Calculated properties

We ran WC on Ni6CuCo in P4/mmm and found that its net moment is 0.67 μB/atom.

When GaCoF6 in R-3 (+1.5% uniaxial strain along [0001]) is calculated with DFT-r2SCAN, the volume is 11.6 Å³/atom.

When Mg3P2O8 in Cmce is calculated with DFT-HSE06, the theoretical smallest direct gap is 7.502 eV.

We ran DFT-PBEsol on gadolinium vanadate in I41/amd (ε_[001] = -2.4%, uniaxial) and found that its volume is 13.4 Å³/atom. Experimentally, unstrained GdVO4 (I41/amd) has a volume of 13.86 Å³/atom (293 K, diffraction).

We ran DFT-HSE06 on NaNbO3 in Pm-3m (at 4 GPa) (remark: doubtful) and found that its mean electron mass is 0.40 m_e.

We ran PBEsol+DMFT on Mo4GeC2As in P-6m2 and found that its largest lasting moment of a d shell in the paramagnet is 0.146 μB, its largest instantaneous moment of a d shell is 1.753 μB and its mass enhancement of the quasiparticles is 1.117.

We ran PET-OMat-S (machine-learned potential) on UOS in P4/nmm and found that its elastic constant C44 is 58.01 GPa, its Poisson's ratio (Hill average) is 0.282, its longitudinal speed of sound in a polycrystal is 4.502 km/s, its transverse speed of sound in a polycrystal is 2.482 km/s and its elastic Debye temperature is 325.4 K.

When TaNb11 in Immm (ε_biax = +0.5% in the (010) plane) is calculated with DFT-r2SCAN, the volume is 18.0 Å³/atom.

When MnPd2Ga in I4/mmm is calculated with DFT-PBEsol, the density of states within about 0.2 eV of the Fermi level is 0.330 states/eV per atom, the mean Fermi velocity is 5.496 10⁵ m/s, the spin polarisation near the Fermi level is -10.44 %, the largest spin moment on one atom is 3.664 μB, the magnetocrystalline anisotropy (positive for an easy axis) is -0.118 meV/atom and the magnetocrystalline anisotropy per volume (positive for an easy axis) is -1.345 MJ/m³.

When LaIr2Ga2 in P4/nmm is calculated with DFT-PBEsol, the density of states within about 0.2 eV of the Fermi level is 0.453 states/eV per atom, the shear modulus (Hill average) is 41.04 GPa, the Young's modulus (Hill average) is 112.7 GPa, the elastic constant C11 is 209.8 GPa, the elastic constant C12 is 99.45 GPa and the elastic constant C13 is 125.7 GPa.

When NbRu3 in I4/mmm (ε_[001] = -2.4%, uniaxial) is calculated with DFT-r2SCAN, the volume is 14.5 Å³/atom.

When Nb8Ni3Au in C2/m is calculated with MACE-MPA-0 (machine-learned potential), the bulk modulus is 192 GPa.